DFT results

BiO4P in C2221, #20
functional: r²SCAN
cell volume per atom: 14.2 Å^3/atom
measured: BiO4P (P21/m): volume = 13.44 Å³/atom (diffraction)

BaSrLaCu2O6 in I4mm, no spin
functional: r²SCAN
cell volume per atom: 13.9 Å^3/atom

Ba5Ta2O10 in C2/m
functional: r²SCAN
ρ_calc: 6.39 g/cm3
cohesive energy E_c: 6.27 eV/atom

Be4WO7 in F-43m, ion: Cu, by: interstitial, directions: 1
functional: r²SCAN (on a learned potential's structures, which DFT didn't relax again where its forces were small, with any size correction from that potential's own relaxations)
diffusion barrier for interstitial Cu: 2.64 eV

delta-MoN in P63mc, #186, (30-31) facet
functional: r²SCAN
surface energy γ: 2.44 J/m²

NbO6Pb2Sc in R3, #146
functional: HSE
calculated energy gap: 3.91 eV
measured: NbO6Pb2Sc (alloy, Pm-3m): band gap = 3.2 eV (optical absorption edge)

Au2OZr6 in P4/mmm, #123
functional: a learned potential, which relaxed it where DFT didn't
MLIP-relaxed volume: 18.82 Å^3/atom
formation energy after relaxation with a machine-learned potential only: -0.944 eV/atom
energy above the hull after geometry optimization with a machine-learning force field alone: 25 meV/atom

PaSi in Cmcm, #63
functional: r²SCAN
cell volume per atom: 21.3 Å^3/atom

FN3Ta2 in C2/m, #12
functional: r²SCAN
average surface energy γ_avg of the Wulff particle: 0.64 J/m²
percentage of total facet area from the dominant form in the equilibrium morphology: 56 %
Wulff shape flatness: 2.16
elongation of the Wulff polyhedron: 1.37
particle sphericity from the Wulff construction: 0.75
E_f of a 5 nm nanoparticle: -1.598 eV/atom

cubic GaN doped with magnesium to a concentration of 10^17.8 cm⁻³ and annealed at 900 °C after growth at 1350 °C, anion share 1 and a hydrogen pressure of 10^0 bar
functional: our DFT code (r²SCAN)
remark: hydrogen from H2 or its compound with the anion, whichever gives it the lower chemical potential
electronic chemical potential μ_e at T = 300 K: 0.145 eV

CuN2NiSr2 in P21/m, #11
functional: r²SCAN
cell volume per atom: 18.1 Å^3/atom

⅓ Br + ⅓ CN + ⅓ I on Si(111) at −2% strain
functional: GGA-PBEsol
remark: counted from the hydrogen-terminated face
surface stress change Δτ: -0.717 N/m

VNi2Pd4Pt3 in P4/mmm
functional: r²SCAN
remark: the magnetic order is undecided
magnetization M: 0.15 μB/atom

B in the Si(001) surface at a strain of −2% and I chemical potential Δμ = −0.32 eV
functional: r²SCAN
surface energy γ: 0.706 J/m²
clearing threshold in Δμ: -1.05 eV
distance to the nearest phase boundary: 0.61 eV
segregation energy E_seg: 0.101 eV

Cu2GeS4Tl2 in Ccce, #68
functional: HSE06+D3
formation energy per atom: -0.41 eV/atom

Ga2O3:Mg ([Mg] = 10^18.5 cm⁻³, growth temperature 1300 °C, anion share 1)
functional: VASP (PBEsol with hybrid band edges)
acceptor level measured from the valence-band edge: 1.14 eV